First-principles data

[PET-OMat-S (machine-learned potential)] TiScN2 [P4/mmm]: bulk modulus B = 226 GPa
[DFT-PBE] copper sulphate [Pmn21]: net magnetization = 0.09 μ_B/atom
[PBE+D3(BJ)] Li3LaBi2 [P-3m1], +2% biaxial strain in the (0001) plane, other dimensions held: E(ε) − E(0) = 5.959 meV/atom, average in-plane stress (tensile positive) = 1.905 GPa
[PW91] Na3LiBr4 [P-43m]: shear modulus (VRH average) = 3.39 GPa, E_VRH = 9.45 GPa, elastic constant C11 = 17.42 GPa, elastic constant C12 = 13.87 GPa, elastic constant C44 = 5.21 GPa
[DFT-PBEsol] hafnium mononitride [F-43m]: theoretical density = 11.14 g/cc, avg. NN distance r_NN = 2.105 Å, unit-cell parameter a = 4.860 Å, shortest Hf nearest-neighbor distance = 2.105 Å [experimental value: HfN (cubic, Fm-3m): density = 13.8 g/cm³ (298 K)]
[DFT-PBE] VNb2ScB4 [Pm]: unit-cell parameter a = 3.312 Å, b-axis lattice constant = 6.217 Å, lattice parameter c = 4.658 Å, theoretical density = 6.018 g/cc, avg. NN distance r_NN = 2.100 Å
[SevenNet-l3i5 (machine-learned potential)] Zr2HfGeO8 [P-4m2]: formation enthalpy = -2.80 eV per atom
[vdW-DF2] face-centered cubic palladium: V/N = 17.1 Å³/atom [experimental value: volume = 14.71 Å³/atom (diffraction)]
[DFT-PBEsol] Zn5SSe3Te [Imm2], (001)-plane biaxial strain: +3%: computed VBM–CBM gap = 1.05 eV
[MACE-MPA-0 (machine-learned potential)] Ta2NbGe2Si4 [C2]: lowest optical phonon frequency at Γ (imaginary shown as negative) = 113.7 1/cm
[WC] Pd6FeMn [P4/mmm]: net magnetization = 1.08 μ_B/atom
[PET-OMAD-S (machine-learned potential)] Pd3Pt5Si8 [Pm], ε_[001] = -2%, uniaxial: E(ε) − E(0) = 3.185 meV/atom, axial stress under uniaxial loading (tensile positive) = -3.425 GPa
[PET-MAD-S 1.6 (machine-learned potential)] AuPd2 [Immm], shear strain of +6.75% between the [100] and [010] directions: E(ε) − E(0) = 14.48 meV/atom, shearing stress (τ) = 4.359 GPa
[SCAN] AlInPSb [Pmm2], in the InGaPSb lattice: computed VBM–CBM gap = 0.34 eV
[PET-MAD-S 1.6+D3(BJ) (machine-learned potential)] 2H-silver gallate, (0001)-plane biaxial strain: -3.6%: lowest optical phonon frequency at Γ (imaginary shown as negative) = 30.13 1/cm
[PET-OMat-S (machine-learned potential)] RuCoNi2Al4 [R-3m], -1.6% biaxial strain in the (0001) plane: V/N = 12.1 Å³/atom
[DFT-PBE] ZnBeSeTe [P3m1], (0001)-plane biaxial strain: -1.5%: V/N = 22.6 Å³/atom
[GLLB-SC] Zn2Cd2S3Se [P3m1], in the Mg2Zn2S3Se lattice: computed direct band gap = 2.391 eV
[DFT-PBEsol] AlB2-type scandium diboride, -1.5% strain along [1-100], no Poisson relaxation: density of states within about 0.2 eV of the Fermi energy = 0.307 states/eV per atom, average v_F = 6.103 10⁵ m/s, E(ε) − E(0) = 4.101 meV/atom, axial stress under uniaxial loading (tensile positive) = -8.107 GPa
[DFT-PBEsol] GaIn5P6 [P3m1], ε_[0001] = -1.5%, uniaxial: computed direct band gap = 0.491 eV
[DFT (LDA)] Zn2MgO3 [P3m1], (10-10)-plane biaxial strain: -1.5%: computed direct band gap = 1.440 eV [experimental value: Zn2MgO3 (alloy, P63mc): band gap = 3.99 eV (film, optical transmission)]
[DFT (LDA)] Sn2ZnCdO6 [R3], +1.5% (10-10) biaxial strain, out-of-plane dimension fixed: avg. NN distance r_NN = 2.061 Å, shortest O nearest-neighbour distance = 2.038 Å, first-shell O bond distance (max.) = 2.318 Å
[revTPSS] CuAl2-type CrSb2 [I4/mcm], no spin: density of states within about 0.4 eV of the Fermi energy = 1.104 states/eV per atom
[WC] Sn2FeNbO6 [P4/mmm], at 6 GPa: net magnetization = 0.28 μ_B/atom